DFT results

We ran SOGGA11 on BaSn₂ (P6/mmm) and found that its atomic volume is 38.6 Å³/atom. In the lab, BaSn2 (P-3m1) shows a volume of 34.65 Å³/atom (293 K, diffraction).
We ran r²SCAN+rVV10 on La₄PtO₈ (Cmmm) and found that its conduction-band effective mass is 0.58 m0.
When TaCo₂ (Fd3̄m) (under biaxial strain of +1.5% in the (001) plane, other dimensions fixed) is calculated with r²SCAN, the electronic density of states near the Fermi level (within about 0.2 eV) is 0.819 states/eV per atom, the spin polarization near the Fermi level is 20.33 % and the maximum local spin moment is 1.543 Bohr magnetons.
We ran PBE0 on B3N2P (Fmm2) (at 1 GPa) and found that its theoretical bandgap energy is 1.81 eV.
When UPt₄Cd (F4̄3m) is calculated with PET-OMat-S (machine-learned potential) (remark: not the ground state), the E_form is -0.60 eV per atom.
We ran r²SCAN on Cu₇Ag (P6̄m2) and found that its atomic volume is 12.3 Å³/atom.
We ran HSE06@PBE on PbAs₂O₆ (P3̄1m) (under an applied pressure of 7.5 GPa) and found that its theoretical bandgap energy is 3.32 eV.
When Ag4Co (Ibam) is calculated with GGA-PBEsol, the bulk modulus B0 is 122 GPa.
When In₂Ga₂Al₃Sb₇ (R3m) is calculated with GGA-PBEsol, the atomic volume is 30.6 Å³/atom.
When BeSe₂ (Pnnm) is calculated with SCAN+rVV10, the atomic volume is 17.6 Å³/atom.
We ran GGA-PBEsol on Li2Al2SeTe3 (C2) (remark: doubtful) and found that its orientationally averaged effective hole mass (harmonic average) is 0.450 m0.
We ran RPA@PBEsol on TaRu₇ (Fm3̄m) (remark: doubtful: it includes the strain energy of another functional's geometry) and found that its E_form is -0.04 eV per atom.
When GaB₄P₅ (R3m) is calculated with PET-OMat-S (machine-learned potential), the bulk modulus B0 is 126 GPa.
When MgZnMo₂O₈ (P2) is calculated with AM05 (remark: doubtful: the differences between the cells may be largely numerical noise or rounding), the conduction-band effective mass is 1.28 m0.
We ran WC on a two-dimensional crystal of InC₁₂ and found that its theoretical bandgap energy is 0.00 eV.
When Pb₃WO₆ (Fm3̄m) (under an applied pressure of 1.5 GPa) is calculated with GGA-PBEsol, the atomic volume is 15.5 Å³/atom.
When Ti₄SnS₇Se₃ (P3m1) is calculated with rev-vdW-DF2, the electronic density of states near the Fermi level (within about 0.4 eV) is 0.317 states/eV per atom.
We ran SevenNet-l3i5 (machine-learned potential) on BaAg₂Ge₃ (P6/mmm) and found that its bulk modulus B0 is 58 GPa.
When Ni₂FeAl (Fm3̄m) is calculated with GGA-PBEsol, the atomic volume is 11.4 Å³/atom.
When B₂Al₂P₃Sb (Cm) is calculated with r²SCAN, the atomic volume is 17.6 Å³/atom.
When Pb2AlBiO6 (I4/m) is calculated with OFR2, the conduction-band effective mass is 1.37 m0.
We ran GGA-PBEsol on Pt (R3̄m) and found that its bulk modulus B0 is 285 GPa. Experimentally, Pt (Fm-3m) has a bulk modulus of 277 GPa (equation of state from compression to 100 GPa).
When HfCu₄Cd (F4̄3m) is calculated with MACE-MPA-0 (machine-learned potential), the min. optical phonon freq. at Γ (imag. as negative) is 86.53 cm⁻¹.
When LiSc₂BiO₆ (R3) (under biaxial strain of -0.75% in the (0001) plane) is calculated with BEEF-vdW (remark: doubtful), the conduction-band effective mass is 0.80 m0.
We ran HSE on LaAgIn₅ (P4/mmm) (under biaxial strain of -2.25% in the (001) plane, other dimensions fixed) and found that its strain energy per atom is 10.38 meV/atom and its direction-averaged in-plane stress σip (positive for tension) is -2.993 GPa.
We ran HSE on Ag2VPO6 (C2/m) (-1% biaxial strain in the (100) plane) and found that its theoretical lowest direct band-gap energy E_dir is 3.457 eV, its strain energy per atom is 1.889 meV/atom and its direction-averaged in-plane stress σip (positive for tension) is -1.936 GPa.
We ran HLE16 on C₁₂H₂₀CoN₂O₁₂ (C2/m) (under an applied pressure of 0.5 GPa) and found that its maximum local spin moment is 2.694 Bohr magnetons.
We ran HSE on CaIr₂In₂ (I4/mmm) and found that its electronic density of states near the Fermi level (within about 0.2 eV) is 0.306 states/eV per atom.
We ran TM on PbCd₃S₄ (Pm) (remark: doubtful: it relaxed to a cell whose proportions differ from the given one's by over 8%) and found that its E_form is -0.52 eV per atom.
When ZrMoSn₂S₈ (C2/m) is calculated with HSE, the theoretical bandgap energy is 0.00 eV.
When WAl₈ (I4/mmm) (under biaxial strain of +1% in the (001) plane) is calculated with GGA-PBEsol, the electronic density of states near the Fermi level (within about 0.2 eV) is 0.486 states/eV per atom, the strain energy per atom is 1.491 meV/atom and the direction-averaged in-plane stress σip (positive for tension) is 1.557 GPa.
We ran PET-OMAD-S (machine-learned potential) on YTi2S4I (P4/mmm) (-1% biaxial strain in the (001) plane) and found that its strain energy per atom is 3.255 meV/atom and its direction-averaged in-plane stress σip (positive for tension) is -2.167 GPa.